ZrSSe, sheet, on the lattice of SnSSe | revPBE | theoretical direct band gap: 0.868 eV
ordered Ge₀.₇₅Si₀.₂₅ (No. 115) | HSE06@PBE | theoretical direct band gap: 1.198 eV
zinc-blende GaAs (F-43m), +1.6% uniaxial strain along [110] | rSCAN | theoretical direct band gap: 0.785 eV; vs expt.: unstrained GaAs (sphalerite, F-43m): band gap 1.42 eV (298 K)
Ge8SSe7 (Pm), +3% biaxial strain in the (001) plane | DFT-PBE | theoretical direct band gap: 0.959 eV
beta-BiI, (100) plane strained biaxially by -0.5% | HSE06@PBE | theoretical direct band gap: 1.211 eV; vs expt.: BiI (C2/m): band gap 0.12 eV (at 316 K, by angle-resolved photoemission, on a single crystal)
SnC (P63mc), -2.4% uniaxial strain along [1-100] | DFT-PBE | theoretical direct band gap: 0.648 eV
ordered Hf₀.₅Ti₀.₅SSe (No. 5), lattice fixed to that of HfSnS₂Se₂ | DFT-PBEsol | theoretical direct band gap: 1.677 eV
Si2N2O (Cmc21), +1% biaxial strain in the (001) plane | GW (G0W0@PBE) | theoretical direct band gap: 6.816 eV
ordered Al₀.₂₅In₀.₇₅N (No. 215) | DFT-HSE06 | theoretical direct band gap: 1.507 eV
CdZnV₂O₇ (No. 5), under biaxial strain of +2.25% in the (001) plane, other dimensions fixed | DFT-PBE | theoretical direct band gap: 2.492 eV
As₂Se₃ (No. 12), (100) plane strained biaxially by +1% | HSE06@PBE | theoretical direct band gap: 1.083 eV; vs expt.: unstrained As2Se3 (phase not stated): smallest direct gap 2.0 eV (single crystal, 300 K, optical absorption)
C (No. 227) | DFT-PBEsol | theoretical direct band gap: 5.534 eV; vs expt.: smallest direct gap 7.3 eV (diamond, 298 K)